compound	space group	system	method	result	experimental value
AgAuTe4	P2/c	-	HSE06	calculated E_g 0.00 eV	band gap 0 eV (metallic, no gap)
tantalum tungsten boride TaW3B4	Amm2, orthorhombic	(001) face	PET-MAD	H2O dissociation TS energy from a machine-learning potential on structures it optimized 0.13 eV; non-dissociative H2O adsorption energy for structures optimised and evaluated with a machine-learning interatomic potential -0.80 eV; H2O dissociation final-state energy E_FS (adjacent fragments, ML potential energies and geometries) -0.73 eV	-
sodium yttrium fluoride NaYF4	P4/nbm, tetragonal	-	r2SCAN	self-trapping energy of the hole polaron 1.96 eV; hole polaron level depth (ε_pol − E_VBM) 5.25 eV	-
Ni7Cd2B7	Imma	-	r2SCAN	density 7.77 g/cm^3; decomposition energy ΔE_d (compound minus competing phases) 29 meV per atom; cohesive energy 5.07 eV atom⁻¹; DOS at the Fermi level 0.28 per eV per atom	-
hafnium tungsten boride Hf2WB6	R-3m, rhombohedral	-	r2SCAN	cell volume per atom 9.4 Å3/atom	-
⅓ H + ⅓ I + ⅓ OH on Si(111) at −2% strain	-	-	r²SCAN	ionization energy 4.94 eV; electron affinity χ 4.40 eV	-
KThPt2 intermetallic	Pmmn, orthorhombic	-	r2SCAN	cell volume per atom 26.9 Å3/atom	-
ordered Rb0.5K0.5Pt2 (111) surface	F-43m, cubic	differently terminated	r²SCAN+rVV10	surface energy 1.05 J m⁻²	-
FeB-type YNi (001) surface	-	non-spin-polarized	r2SCAN	workfunction 3.01 eV	-
Li3LaSb2	P-3m1	-	r2SCAN	ΔE_f -1.03 eV atom⁻¹	-
NiSi2 on Si, type A, 1/3 P in plane 0, doped to 2.5 × 10²⁰ cm⁻³	-	-	LDA	electron barrier height 0.123 eV; work of separation (WoS) 2.69 J m⁻²; penetration of E_F into the bands of the slab 0.00 eV; log10 specific contact resistivity, p-type -8.66 Ω cm²	-
antimony-doped ZnTe with a dopant concentration of 10^17.75 cm⁻³, grown at 1000 °C and anion share 0.2	-	-	HSE (33% exact exchange) defect energies in mass action	log10 of the p-type carrier density in 1/cm³ 16.78; log10 of the solubility limit in cm⁻³ 19.44; supersaturation (μ − μ_sat) -0.728 eV	-